DFT results

formula & symmetry & system & theory & remark & result & observed \\
\hline
ordered Sn0.5Si0.5O2 & C2221 & (001) plane strained biaxially by +2% & PBEsol & - & d_max from O to its first coordination shell 1.645 Å & - \\
ordered Mg0.25Zn0.75Te & Pmm2 & - & LAK & - & ΔH_f -0.69 eV per atom & - \\
Li2VNbO6 & P4/m & - & SevenNet-l3i5 (machine-learned potential) & - & elastic modulus C44 63.11 GPa; Poisson's ratio from the Hill-averaged bulk and shear moduli 0.248; longitudinal wave velocity of the polycrystalline aggregate 8.139 km/s; transverse wave speed c_T in a polycrystalline solid 4.712 km/s; θ_D from elastic constants 702.4 K & - \\
CdV2O6 & Fm-3m & pressure: 15 GPa & PBE & - & atomic volume 10.9 Å^3/atom & CdV2O6 (C2/m) at ambient pressure: volume = 12.01 Å³/atom (diffraction) \\
Ge4SSe2Te & Pm & +1% strain along the [010] axis, no transverse cell relaxation & LDA & - & direction-averaged hole mass m_h (harmonic mean) 0.665 m_e & - \\
NaPt4Sb2 & R-3m & - & PBE & - & density of states within about 0.2 eV of the Fermi energy 0.616 states/eV per atom & - \\
TiVSi2 & Cmmm & - & rVV10 & - & total density of states (TDOS) at E_F 0.654 states/eV per atom & - \\
HgCl & Pm-3m & - & PBEsol+D3(BJ) & - & density of states within about 0.2 eV of the Fermi energy 0.746 states/eV per atom; ⟨v_F⟩ 4.534 10⁵ m/s; ΔE relative to I4/mmm 393.2 meV per atom & - \\
MoTe2 & P21/m & -1% strain applied along the [010] axis & rev-vdW-DF2 & - & density of states within about 0.4 eV of the Fermi energy 0.379 states/eV per atom; E(ε) − E(0) 0.574 meV per atom; axial stress under uniaxial loading (tensile positive) -0.662 GPa & - \\
PtAgCuAl & Pmmm & +2.4% strain applied along the [001] axis & PBE & - & d_max from Cu to its first coordination shell 2.890 Å; average transverse strain -0.729 % & - \\
ScGe2BiO6 & Amm2 & - & LAK & - & density of states within about 0.2 eV of the Fermi energy 0.405 states/eV per atom & - \\
Ni4In7Sb & R3m & (0001) plane strained biaxially by +2.4% & LDA & - & theoretical energy gap 0.00 eV & - \\
PbSnO3 & P4mm & - & HSE06 & doubtful: it includes the strain energy of another functional's geometry & ΔE relative to Pm-3m -25.14 meV per atom & - \\
FeAu7 & I4/mmm & +2% strain along the [110] axis, no transverse cell relaxation & PBEsol & - & density of states within about 0.4 eV of the Fermi energy 0.731 states/eV per atom; largest on-site spin moment 3.155 Bohr magnetons; E(ε) − E(0) 3.929 meV per atom; axial stress under uniaxial loading (tensile positive) 3.495 GPa & - \\
HgZnS2 & P3m1 & - & PBE & - & direction-averaged hole mass m_h (harmonic mean) 0.230 m_e & - \\
Ti2VTa2C5 & R-3m & - & PBEsol & doubtful: it includes the strain energy of another functional's geometry & ΔH_f -0.80 eV per atom & - \\
InBNP & P3m1 & - & PBEsol & - & atomic volume 13.7 Å^3/atom & - \\
ordered Ta0.5Nb0.5W & C2/m & C2/m site ordering, fraction of unlike pairs = 67% & PET-OMAD-S (machine-learned potential) & - & transverse wave speed c_T in a polycrystalline solid 2.072 km/s; θ_D from elastic constants 272.4 K & - \\
RbGaF4 & I-4m2 & - & LDA & - & minimum optical phonon frequency ω_min at the Γ point (imaginary modes negative) -39.54 cm^-1 & - \\
NiAgAl2 & R3m & -3% biaxial strain in the (0001) plane & PBEsol & - & density of states within about 0.2 eV of the Fermi energy 0.440 states/eV per atom; ⟨v_F⟩ 5.424 10⁵ m/s; average in-plane normal stress (+ tensile, − compressive) -7.761 GPa & - \\
MnFeNi2P2 & Pmn21 & - & PET-OMat-S (machine-learned potential) & - & atomic volume 11.2 Å^3/atom & - \\
gray Se & - & - & r²SCAN & - & bulk modulus K 14 GPa & bulk modulus = 9.1 GPa (hexagonal, 298 K) \\
Sc6BSnSi & P-6 & - & PET-OMat-S (machine-learned potential) & - & shear modulus (VRH average) 43.49 GPa; polycrystalline Young's modulus (Hill) 110.0 GPa; elastic modulus C11 124.3 GPa; elastic modulus C12 46.08 GPa; elastic modulus C13 59.92 GPa; elastic modulus C33 122.5 GPa & - \\
BaPbCu4O4 & I-4m2 & - & MS2 & - & direction-averaged hole mass m_h (harmonic mean) 2.156 m_e & - \\